First-principles data

Compound & Space group & System & experimental value & Theory & Remark & Calculated band-gap energy [eV] \\
\hline
PdCuAg$_3$Au$_3$ & C2 & - & - & MS1 & - & 0.00 \\
Pu & Fddd & (010) surface, 12.4 Å film & bulk Pu (γ, orthorhombic, Fddd): band gap 0 eV (metallic, no gap) & HSE & - & 0.00 \\
LaAgCu & C2/m & - & - & GGA-PBEsol & - & 0.00 \\
palmierite-type Ba3Nb2O8 & R-3m & - & - & HSE & - & 6.17 \\
PdGaAl & I4mm & (100) surface, 10.0 Å film & - & HSE & - & 0.00 \\
BaSc$_2$As$_2$ & I4/mmm & (101) surface, 12.5 Å film & - & vdW-DF-cx & - & 0.00 \\
Hf$_2$ZrC$_2$N & P$\bar{3}$m1 & (10$\bar{1}$0) surface, 8.4 Å film & - & HSE & - & 0.00 \\
Ag$_5$Sn & - & slab model of the (010) surface, about 9 Å thick ({110} on the underlying cubic axes), with Au for the outermost Ag & - & HSE & - & 0.00 \\
Mg$_2$CuAs$_2$O$_8$ & P$\bar{1}$ & (001) surface, 6.2 Å film & - & r²SCAN & - & 1.82 \\
Tl$_5$Cl$_3$Br$_2$ & C2/m & (010) surface, 8.8 Å film & - & HSE & - & 3.77 \\
Nb$_3$Mo$_2$Ru & Cmmm & (010) surface, 20.2 Å film & - & GGA-PBEsol & - & 0.00 \\
LaIrRhSnP & P4/nmm & (100) surface, 8.2 Å film & - & HSE & - & 0.00 \\
NpCl3 & P63/m & (0001) surface, 8.4 Å film & - & HSEsol & doubtful & 3.28 \\
K$_4$I$_3$Cl & Pm$\bar{3}$m & - & - & GGA-PBEsol & - & 4.04 \\
FeNb2S6 & Cm & - & - & DD-RSH-CAM & - & 1.75 \\
In$_4$GaPAs$_4$ & Cm & - & - & HISS & - & 0.99 \\
Ti$_2$ZnN & - & slab model of the (10$\bar{1}$0) surface, about 13 Å thick, with Hf for the outermost Ti & - & HSE & - & 0.00 \\
ZrTaIr$_2$ & P4/mmm & (110) surface, 10.5 Å film & - & r2SCAN+SOC & - & 0.00 \\
Ta$_3$Mo & C2/m & (100) surface, 4.6 Å film & - & r²SCAN & - & 0.00 \\
Ba2HgAsSb & P21/m & (010) surface, 14.1 Å film & - & HSE & - & 1.26 \\
MgTi & P4/nmm & (101) surface, 10.9 Å film & - & HSE & - & 0.00 \\
PbSnSTe & C2/m & - & - & HSE & - & 0.51 \\
Ru$_2$Ir$_2$Co$_3$ & Cm & - & - & GGA-PBEsol & - & 0.00 \\
Ga$_4$N$_3$P & Pm & - & - & r²SCAN & - & 0.00 \\
Cs$_3$Na$_5$Te$_8$ & Cm & - & - & sX-LDA & doubtful: the cells may differ in a second way, such as a distortion that only some of them made, so their differences needn't come from the stated change & 0.83 \\
ZrSSe & Pnma & - & ZrSSe (alloy, P-3m1): band gap 1.32 eV (optical absorption) & mBEEF & doubtful: the gap is so narrow that the bands may be crossed or inverted & 0.10 \\
Ta$_4$Co$_7$RuAl$_4$ & P$\bar{4}$3m & - & - & HSE & - & 0.00 \\
HfCoGe & Pnma & (001) surface, 14.2 Å film & - & DFT-LDA & - & 0.00 \\
Co$_4$Al & C2/m & - & - & DFT-LDA & - & 0.00 \\
Co$_2$NiCu$_3$ & P3m1 & (11$\bar{2}$0) surface, 3.7 Å film & - & HSE & - & 0.00 \\
In$_5$GaNP$_4$As & R3 & - & - & GGA-PBEsol & doubtful: the gap is so narrow that the bands may be crossed or inverted & 0.02 \\
K3InBr4 & I4/mmm & (100) surface, 6.5 Å film & - & HSE & - & 3.91 \\